Simulation summary

r²SCAN run on FeO2 in P42/mnm, (210) surface finished: surface energy = 0.58 J/m2
r2SCAN+rVV10 run on orthorhombic potassium aluminate, temperature: 300 finished: 4-phonon to total scattering rate ratio for heat-carrying modes (phonon BTE, r2SCAN, 300 K) = 21.0 %, r2SCAN BTE mean free path Λ_50 at 50% thermal conductivity accumulation at 300 K = 1.7 nm
r2SCAN+rVV10 run on PtSbSe in #198 finished: bulk elastic modulus = 113 GPa
r2SCAN+U run on nickel metavanadate in #146 finished: atomic volume = 10.7 Å³ per atom [measured: NiV2O6 (P-1): volume = 10.88 Å³/atom (diffraction)]
r2SCAN+rVV10 run on MgO in Fm-3m finished: volumetric mass density = 3.62 g cm⁻³, decomposition energy (negative if stable) = -1578 meV atom⁻¹, atomization energy per atom = 5.36 eV per atom [measured: density = 3.56 g/cm³ (periclase), cohesive energy = 242 kcal/mol (heat of vaporization)]
r²SCAN run on AlGeO₃ in #162 finished: modulus of rigidity (G) = 77 GPa, Young's modulus of elasticity = 197 GPa
r²SCAN run on CoFeYSi₂ in #119 finished: largest local moment = 0.80 Bohr magnetons, magnetic polarization J = 0.04 T, absolute DOS spin polarization at E_F = 11 %
r2SCAN+rVV10 run on ZnHgAsI in #33 finished: volumetric mass density = 6.40 g cm⁻³, decomposition energy (negative if stable) = 7 meV atom⁻¹, atomization energy per atom = 2.06 eV per atom
a learned potential, harmonic, on a structure that the potential relaxed and DFT didn't run on Al₃LaC₃ in #194 finished: MLIP-predicted lowest ω_opt(Γ) (< 0 if imaginary) = -139 cm⁻¹, highest zone-centre mode wavenumber from an ML force field neglecting LO/TO splitting = 818 cm⁻¹, lowest vibrational wavenumber among modes that double the unit cell (machine-learned force field, negative when imaginary) = -137 cm⁻¹, MLIP minimum phonon frequency ω_min (negative if imaginary, otherwise 0) = -139 cm⁻¹, phonon ω_max (MLIP) = 818 cm⁻¹
r2SCAN+U run on pucherite (bismuth vanadate) finished: modulus of rigidity (G) = 37 GPa, Young's modulus of elasticity = 97 GPa
DFT-LDA run on LaAsO in #63 finished: volumetric mass density = 6.72 g cm⁻³, decomposition energy (negative if stable) = -15 meV atom⁻¹, DOS(E_F) = 0.15 per eV per atom
HSE run on Li2PdC6 in R-3m finished: magnetization M = 0.00 Bohr magnetons per atom
optB86b-vdW run on HgAs₂ in #194 finished: ΔH_f = 0.04 eV per atom
r²SCAN run on Na4Li8Sn3Sb in I4/mmm finished: modulus of rigidity (G) = 20 GPa, Young's modulus of elasticity = 49 GPa
r²SCAN run on NaCl-type scandium monoxide finished: magnetization M = 0.00 Bohr magnetons per atom
r²SCAN run on Y₂Ca₃C₁₀ in #12 finished: spectral width of the transparent region above the lowest plasmon frequency = 2.21 eV, hyperbolic bandwidth = 0.00 eV, C* = 60, color coordinate L* = 51, color coordinate a* = 33, b* = 49
harmonic phonons (r2SCAN+U, with PBEsol+U's Born charges) run on Ba2NiTeO6 in Fm-3m finished: lowest optical phonon frequency at Γ from r2SCAN+U (negative if imaginary) = 127 cm⁻¹, r2SCAN+U wavenumber of the highest optical mode at Γ excluding the non-analytical term = 705 cm⁻¹, r2SCAN+U frequency of the lowest cell-doubling zone-boundary phonon (imaginary modes listed as negative) = 86 cm⁻¹, imaginary soft-mode frequency from r2SCAN with a Hubbard U correction (most negative value, 0 if none) = 0 cm⁻¹, maximum phonon frequency ω_max calculated with r²SCAN+U = 712 cm⁻¹, ⟨ω_ph⟩ (r2SCAN+U) = 305 cm⁻¹ [measured: Ba2NiTeO6 (R-3m): highest zone-centre phonon = 750.7 cm⁻¹ (powder, Raman at ambient conditions)]
r2SCAN, from the optical spectrum run on PdHo₂Ge₆ in #38 finished: plasma frequency ω_p of the free electrons = 4.15 eV
r2SCAN, harmonic run on Ga₃NaN₃H in #156 finished: min. optical phonon freq. at Γ (DFT-r2SCAN, neg. if imag.) = 29 cm⁻¹, ω_max(Γ) (r2SCAN, no LO-TO splitting) = 1721 cm⁻¹, lowest cell-doubling phonon frequency (r2SCAN, negative if imaginary) = 16 cm⁻¹, most negative vibrational frequency with the r2SCAN meta-GGA (0 if all frequencies are real) = 0 cm⁻¹, highest frequency in the r²SCAN phonon dispersion = 1721 cm⁻¹, mean vibrational frequency from the r²SCAN functional = 457 cm⁻¹
r²SCAN run on ThReCo in Imma finished: atomic volume = 18.4 Å³ per atom
AMSET without the carriers' screening of phonons (r2SCAN's bands fitted to HSE06's, with spin-orbit coupling) run on Sc₅Cu₉Se₁₂ in #8, temperature: 300, bands: hse06, carriers: electrons, doping: 19 finished: S (AMSET, n_e = 10¹⁹ cm⁻³, T = 300 K) = -368 μV/K, maximum n-type power factor at 300 K (AMSET) = 11.9 μW/(cm K²), maximum n-type power factor along the best axis at 300 K (AMSET) = 17.6 μW/(cm K²), n-type power factor anisotropy at 300 K (AMSET, best-axis peak over worst-axis value at the same doping) = 8.2, peak n-type ZT at 300 K with an assumed lattice thermal conductivity = 0.30
r²SCAN run on platinum(II) sulfide in #84 finished: magnetization M = 0.00 Bohr magnetons per atom
r²SCAN run on NaLiMg₂AlP₃O₁₂ in #45 finished: volumetric mass density = 3.35 g cm⁻³, decomposition energy (negative if stable) = 58 meV atom⁻¹, atomization energy per atom = 5.42 eV per atom
r²SCAN run on palladium hydride in #55 finished: modulus of rigidity (G) = 27 GPa, Young's modulus of elasticity = 77 GPa